Simulation summary

At the DFT (PBEsol) level, Al3PN2 (P3m1) shows a calculated density of 2.939 g/cc, a mean NN distance of 1.968 angstrom, a lattice parameter a of 3.291 angstrom, a c lattice constant of 8.430 angstrom and an average nearest-neighbor distance at the 4-coordinate N site of 1.959 angstrom.
At the DFT (PBEsol) level, Au (Fm-3m, cubic) (-1% biaxial strain in the (001) plane) shows a calculated density of 19.27 g/cc, a mean NN distance of 2.858 angstrom, a minimum first-shell distance around Au of 2.858 angstrom, a longest center-to-vertex distance in the Au coordination polyhedron of 2.899 angstrom and a lattice strain perpendicular to the (001) planes of 1.825 %. As measured, unstrained Au (fcc, Fm-3m) has a density of 19.29 g/cm³ (273 K).
At the DFT (PBEsol) level, Cs4I3Br (Im-3m, cubic) shows a calculated density of 4.651 g/cc, a mean NN distance of 3.860 angstrom, a lattice parameter a of 8.915 angstrom, a mean nearest-neighbour (NN) distance of bromine for a coordination number of 8 of 3.860 angstrom and a mean nearest-neighbour (NN) distance of iodine for a coordination number of 8 of 3.860 angstrom.
At the DFT (PBEsol) level, periclase (MgO) (+2% biaxial strain in the (110) plane) shows a calculated density of 3.475 g/cc, a mean NN distance of 2.118 angstrom, a minimum first-shell distance around Mg of 2.118 angstrom, a longest center-to-vertex distance in the Mg coordination polyhedron of 2.147 angstrom and a lattice strain perpendicular to the (110) planes of -0.750 %. When unstrained MgO (periclase, cubic, Fm-3m) is measured, the density is 3.6 g/cm³.
At the DFT (PBEsol) level, ZnHgSe2 (P-4m2, tetragonal) shows a calculated density of 6.895 g/cc, a mean NN distance of 2.507 angstrom, a mean nearest-neighbour (NN) distance of zinc for a coordination number of 4 of 2.461 angstrom and a mean nearest-neighbour (NN) distance of mercury for a coordination number of 4 of 2.646 angstrom.
According to DFT (PBEsol), zinc-blende BN (-1% biaxial strain in the (001) plane) has a calculated density of 3.567 g/cc, a mean NN distance of 1.554 angstrom, a minimum first-shell distance around B of 1.554 angstrom, a longest center-to-vertex distance in the B coordination polyhedron of 1.554 angstrom and a lattice strain perpendicular to the (001) planes of 0.458 %. When unstrained BN (c-BN, F-43m) is measured, the density is 3.487 g/cm³ (298 K).
At the DFT (PBEsol) level, cubic KCaF3 shows a calculated density of 2.632 g/cc, a mean NN distance of 2.389 angstrom, a lattice parameter a of 4.412 angstrom and an average nearest-neighbor distance at the 6-coordinate Ca site of 2.206 angstrom. Experimentally, KCaF3 (Pnma) has a density of 2.67 g/cm³ (single crystal, laser host, lightly Yb-doped).
At the DFT (PBEsol) level, HfTiC (R3m, rhombohedral) shows a calculated density of 9.180 g/cc, a mean NN distance of 2.156 angstrom, a lattice parameter a of 3.166 angstrom, a c lattice constant of 14.90 angstrom and an average nearest-neighbor distance at the 3-coordinate Hf site of 2.254 angstrom.
According to DFT (PBEsol), MoNbSi (P3m1, trigonal) has a calculated density of 7.441 g/cc, a mean NN distance of 2.529 angstrom, a lattice parameter a of 3.190 angstrom, a c lattice constant of 5.493 angstrom and an average nearest-neighbor distance at the 6-coordinate Mo site of 2.595 angstrom.
According to DFT (PBEsol), Ca4S3O (Pm-3m, cubic) has a calculated density of 2.761 g/cc, a mean NN distance of 2.736 angstrom, a lattice parameter a of 5.472 angstrom, a mean nearest-neighbour (NN) distance of sulfur for a coordination number of 6 of 2.736 angstrom and a mean nearest-neighbour (NN) distance of oxygen for a coordination number of 6 of 2.736 angstrom.
According to DFT (PBEsol), Cu3Au-type Ag3Au has a calculated density of 12.97 g/cc, a mean NN distance of 2.867 angstrom, a lattice parameter a of 4.055 angstrom and an average nearest-neighbor distance at the 12-coordinate Au site of 2.867 angstrom.
At the DFT (PBEsol) level, antifluorite Na2Te (-3% uniaxial strain along [001]) shows a calculated density of 3.061 g/cc, a mean NN distance of 3.128 angstrom, a minimum first-shell distance around Te of 3.128 angstrom, a longest center-to-vertex distance in the Te coordination polyhedron of 3.128 angstrom and an average lateral strain of 0.849 %. In the lab, unstrained Na2Te (Fm-3m) shows a density of 2.9 g/cm³.
At the DFT (PBEsol) level, CaIrSi3 (I4mm, tetragonal) shows a calculated density of 6.134 g/cc, a mean NN distance of 2.497 angstrom, a lattice parameter a of 4.171 angstrom, a c lattice constant of 9.849 angstrom and an average nearest-neighbor distance at the 17-coordinate Ca site of 3.222 angstrom. In experiments on it, a = 4.196 Å (298 K, powder X-ray diffraction).
At the DFT (PBEsol) level, VMoC (P3m1, trigonal) shows a calculated density of 7.700 g/cc, a mean NN distance of 2.038 angstrom, a lattice parameter a of 2.954 angstrom, a c lattice constant of 4.534 angstrom and an average nearest-neighbor distance at the 3-coordinate V site of 2.009 angstrom.
According to DFT (PBEsol), B4 MgS has a calculated density of 2.079 g/cc, a mean NN distance of 2.444 angstrom, a lattice parameter a of 4.025 angstrom, a c lattice constant of 6.417 angstrom and an average nearest-neighbor distance at the 4-coordinate Mg site of 2.446 angstrom. Experimentally, MgS (cubic, Fm-3m) has a density of 2.68 g/cm³ (theoretical density).
At the DFT (PBEsol) level, PtIn2 (Fm-3m) shows a calculated density of 10.89 g/cc, a mean NN distance of 2.761 angstrom, a lattice parameter a of 6.375 angstrom and an average nearest-neighbor distance at the 4-coordinate In site of 2.761 angstrom. Experiment gives it a density of 10.94 g/cm³ (damiaoite) and a = 6.366 Å (cubic).